cubic Nb<sub>3</sub>Te [Pm-3n]
functional: r2SCAN+rVV10
formation energy: -0.24 eV per atom

orthorhombic CS<sub>2</sub> [Cmce], pressure: 2 GPa
functional: mBJ
remark: doubtful
hole effective mass (harmonic mean over directions): 1.232 m₀

orthorhombic CsKPdSe<sub>2</sub> [Imm2]
functional: PBEsol
formation energy: -0.89 eV per atom

monoclinic Ga<sub>2</sub>Si<sub>2</sub>S<sub>7</sub> [C2/m]
functional: PBEsol
remark: without LO-TO splitting
maximum zone-center phonon frequency (no LO-TO splitting): 509 cm^-1

monoclinic BaCa<sub>5</sub>O<sub>6</sub> [C2/m], biaxial ε<sub>∥</sub> = -1.5%, (001) plane
functional: r2SCAN
elastic strain energy: 4.993 meV atom⁻¹
direction-averaged in-plane stress σ<sub>ip</sub> (positive for tension): -3.335 GPa

orthorhombic Cl [Pbca], pressure: 4 GPa
functional: r2SCAN+D3(BJ)
calculated smallest direct gap: 1.978 eV

trigonal HfSn<sub>2</sub>S<sub>6</sub> [P-31m]
functional: r2SCAN+D3(BJ)
formation energy: -0.95 eV per atom

monoclinic C<sub>11</sub>H<sub>7</sub>N [P2<sub>1</sub>], pressure: 6 GPa
functional: rVV10
remark: doubtful: the cell isn't fully relaxed
volume per atom: 7.9 Å³ per atom
experiment: C11H7N (P21) at ambient pressure: volume 10.20 Å³/atom (100 K, diffraction)

Mn2RuInN [P4/mmm, no. 123]
functional: SCAN
net magnetic moment μ: 1.32 Bohr magnetons per atom

tetragonal In<sub>3</sub>Ga<sub>2</sub>N<sub>4</sub>As [I-4m2]
functional: PET-OMat-S (machine-learned potential)
lowest ω<sub>opt</sub>(Γ) (< 0 if imaginary): 41.99 cm^-1

PtAu3Pd3Al [C2/c]
functional: PET-OMat-S (machine-learned potential)
volume per atom: 16.1 Å³ per atom

orthorhombic BAsH<sub>5</sub>Br [Cmc2<sub>1</sub>]
functional: HSE12
calculated band gap E<sub>g</sub>: 6.29 eV

monoclinic ordered HfSi<sub>1.25</sub>Ge<sub>0.75</sub> [Cm]
functional: revTPSS
remark: doubtful: it includes the strain energy of another functional's geometry
formation energy: -0.66 eV per atom

tetragonal Ni<sub>3</sub>Ga [I4/mmm], uniaxial strain ε = -0.75% along [110]
functional: r2SCAN
average transverse strain: 0.288 %

trigonal Cu<sub>2</sub>TiF<sub>6</sub> [P-31m]
functional: PET-MAD-S 1.6+D3(BJ) (machine-learned potential)
lowest ω<sub>opt</sub>(Γ) (< 0 if imaginary): 46.48 cm^-1

CrNi5C2N2 [Cm], at 6 GPa
functional: MS-B86bl
density of states within about 0.2 eV of the Fermi energy: 0.534 states/eV per atom

tetragonal UNi<sub>2</sub>Si<sub>2</sub> [I4/mmm]
functional: PBEsol+SOC
net magnetic moment μ: 0.00 Bohr magnetons per atom

orthorhombic Ag<sub>6</sub>InGe [Fmmm]
functional: r2SCAN
volume per atom: 18.0 Å³ per atom

orthorhombic TiVGe<sub>2</sub> [Pmm2]
functional: PBEsol
density of states within about 0.2 eV of the Fermi energy: 0.636 states/eV per atom
average electron speed at the Fermi level: 4.020 10⁵ m/s
VRH shear modulus G: 64.87 GPa
polycrystalline Young's modulus (Hill): 170.0 GPa
ν (Hill average): 0.310
longitudinal wave velocity of the polycrystalline aggregate: 5.871 km s⁻¹

BS [P-3m1]
functional: r2SCAN+D3(BJ)
VRH shear modulus G: 42.79 GPa
polycrystalline Young's modulus (Hill): 103.4 GPa
elastic constant C<sub>11</sub>: 317.0 GPa
elastic constant C<sub>12</sub>: 37.74 GPa
elastic constant C<sub>13</sub>: 8.23 GPa

orthorhombic ordered Sn<sub>0.4</sub>Ge<sub>0.6</sub>Se [Immm], biaxial ε<sub>∥</sub> = +1.5%, (001) plane
functional: vdW-DF2
calculated band gap E<sub>g</sub>: 0.20 eV
experiment: Sn0.4Ge0.6Se (Pnma): band gap 1.05 eV (nanostructure, diffuse reflectance)

tetragonal CaAg<sub>2</sub>Si<sub>2</sub> [I4/mmm], biaxial ε<sub>∥</sub> = +2.4%, (100) plane
functional: LDA
density of states within about 0.2 eV of the Fermi energy: 0.299 states/eV per atom

trigonal ordered Mg<sub>0.5</sub>Hg<sub>0.5</sub>S [P3m1]
functional: evGW0@r2SCAN
calculated band gap E<sub>g</sub>: 1.99 eV

tetragonal YAu<sub>2</sub>GaAl [P4/nmm], biaxial ε<sub>∥</sub> = +1.6%, (001) plane
functional: OFR2
density of states within about 0.2 eV of the Fermi energy: 0.460 states/eV per atom

tetragonal Mo<sub>2</sub>CuAl<sub>2</sub>Ga [I4/mmm]
functional: PBEsol
density of states within about 0.4 eV of the Fermi energy: 0.562 states/eV per atom

tetragonal Sc<sub>2</sub>Ti<sub>2</sub>MoAl<sub>3</sub> [I-4m2]
functional: PET-OMat-S (machine-learned potential)
remark: without LO-TO splitting
maximum zone-center phonon frequency (no LO-TO splitting): 339 cm^-1

rhombohedral Ga<sub>2</sub>SeTe<sub>2</sub> [R-3m]
functional: LDA
formation energy: -0.22 eV per atom

tetragonal CoRh<sub>6</sub>Pt [P4/mmm]
functional: r2SCAN
net magnetic moment μ: 0.00 Bohr magnetons per atom

monoclinic CdMg<sub>4</sub>Se<sub>3</sub>Te<sub>2</sub> [Cm]
functional: PBEsol
calculated band gap E<sub>g</sub>: 1.50 eV

monoclinic Ti<sub>3</sub>VAu<sub>2</sub> [Cm]
functional: PBEsol
density of states within about 0.2 eV of the Fermi energy: 0.928 states/eV per atom

trigonal W<sub>2</sub>MoS<sub>2</sub>Se<sub>2</sub>Te<sub>2</sub> [P3m1]
functional: LDA
volume per atom: 20.7 Å³ per atom

monoclinic CoRh<sub>2</sub>Se<sub>4</sub> [C2/m]
functional: HSE06
maximum atom-resolved spin moment: 2.470 μ_B